| Compound | Space group | System | experiment | Functional | Remark | Result |
|---|---|---|---|---|---|---|
| Sc6RhTe2 | #189 | - | - | r2SCAN | - | density 5.26 g/cc; energy relative to competing phases 0 meV atom⁻¹; cohesion energy 4.66 eV/atom; DOS(EF) 0.91 per eV per atom |
| Zn8MoTe7O32 | C2 | - | - | r2SCANh | - | volume per atom 11.0 Å^3/atom |
| AgGaTeS | #9 | - | - | HSEsol | - | volume per atom 25.0 Å^3/atom |
| Pt3Cu3Al2 | Pmmm | - | - | r2SCAN | - | net magnetic moment μ 0.00 μ_B/atom |
| Ti2PbC MAX phase | - | (10-12) facet | - | r2SCAN+rVV10 | - | work function Φ 3.46 eV |
| Sn2Nb2O7 | #36 | (010) facet, atoms: as cut | - | r2SCAN | - | semilocal IP 4.94 eV; electron affinity at the semilocal level 3.19 eV |
| farringtonite Mg3(PO4)2 | #14 | - | - | HSE06 | - | calculated band gap Eg 7.18 eV |
| Ti5Si3C | #193 | - | - | PBEsol | - | net magnetic moment μ 0.00 μ_B/atom |
| ScCuSi | #189 | species: O2 | - | r2SCAN | - | exothermicity of the O2 uptake reaction 11.29 eV per molecule; first-step gravimetric O2 capacity 4.4 % |
| Li8TaNb7O24 | R3 | Sn on Nb's site | - | the study of a defect (r2SCAN, along one configuration coordinate) | - | FWHM of the defect emission band at 300 K 0.71 eV; Huang-Rhys factor of the defect 24.0 |
| YZn8Ti7F48 | #148 | - | - | r2SCAN0 | - | calculated band gap Eg 0.69 eV |
| LiAsSe2 | Cc | - | volume 21.74 Å³/atom (100 K, diffraction) | r2SCAN | - | volume per atom 22.7 Å^3/atom |
| PtGeSe | #29 | - | - | DD-r2SCANH with spin-orbit coupling | - | calculated band gap Eg 0.84 eV |
| Mn3(BO3)2 | #58 | Vac_Mn^{×}, Mn-rich growth conditions | - | r2SCAN+U | - | ΔEf 3.49 eV |
| Cd2Zn2TeSe3 | #5 | - | - | HSEsol | - | low-frequency dielectric constant 9.6 |
| olivine-type Cd2GeO4 | Pnma | (100) surface | - | r2SCAN | - | electron affinity at the semilocal level 4.43 eV; semilocal IP 6.19 eV |
| MgZn2S3 | #36 | - | - | r2SCAN | - | hydrogenic donor binding energy 59.5 meV; orbit radius of a donor electron in the hydrogenic model 15.8 angstrom; static relative permittivity εr screening a point charge 7.7 |
| tetragonal TlInSe2 | I4/mcm | (110) surface | - | r2SCAN+rVV10 | may be polar | E_surf 0.72 J m-2 |
| Sc3PtZn2 | #164 | - | - | r2SCAN | - | volume per atom 18.1 Å^3/atom |
| Sr3IrO6 | #14 | (111) facet | - | r2SCAN+rVV10 | - | E_surf 1.26 J m-2 |
| NaSc3Te4 | #139 | - | - | r2SCAN+rVV10 | - | density 5.33 g/cc; energy relative to competing phases 64 meV atom⁻¹; cohesion energy 4.30 eV/atom; DOS(EF) 0.55 per eV per atom |
| TiTa2C2 | #15 | - | - | PBEsol | - | net magnetic moment μ 0.00 μ_B/atom |
| PrMn2Ge2 | I4/mmm | - | - | r2SCAN | - | density 6.83 g/cc; energy relative to competing phases -120 meV atom⁻¹; DOS(EF) 0.44 per eV per atom |
| BaCu2Ge | P63/mmc | - | - | r2SCAN | - | calculated band gap Eg 0.00 eV |